Lattice constant c: theory against experiment

SrHI (P4/nmm): calculated: HSE06+D3 8.883 Å | measured: 8.375 Å (powder, Guinier X-ray diffraction); 8.45 Å (diffraction)
BaMnGe (P4/nmm): calculated: DFT (PBE) 9.468 Å; DFT (LDA) 9.985 Å; DFT (PBEsol) 10.13 Å | measured: 7.893 Å (powder, neutron diffraction at low temperature)
BeF2 (P6222): calculated: DFT (PBE) 5.393 Å; DFT (PBEsol) 5.351 Å; DFT (r2SCAN) 5.335 Å | measured: 5.38 Å (diffraction)
Ti4MnBi2 (I4/mcm): calculated: DFT (PBE) 5.03 Å; DFT (PBEsol) 4.94 Å | measured: 4.978 Å (X-ray diffraction)